Simulation summary

r2SCAN predicts that SrBeAsH (P4/nmm) has a calculated direct band gap of 1.46 eV.

HSE06 predicts that BaSiC (P4/nmm) has a calculated direct band gap of 2.08 eV.

HSE06 predicts that the strontium zinc chloride SrZnCl₄ (I4₁/a, no. 88) has a calculated direct band gap of 5.96 eV.

HSE06 predicts that Ba2BiTaO6 (R-3) has a calculated direct band gap of 3.64 eV, a mass density of 8.05 g/cc and an energy relative to the most stable decomposition products of 25 meV atom⁻¹. Measurements on Ba2BiTaO6 (R-3) find a band gap of 3.2 eV (film, 40 nm, optical absorption).

HSE06 gives Cs2MgHgBr6 (Fm-3m) a calculated direct band gap of 1.79 eV.

HSE06 predicts that Na2(NO3)(OH) (P1) has a calculated direct band gap of 4.24 eV.

HSE06 gives Zn3Ga2Se6 (R3) a calculated direct band gap of 2.23 eV.

HSE06 predicts that rhombohedral antimony(III) iodide has a calculated direct band gap of 2.58 eV. Experimentally, it has a band gap of 2.2 eV.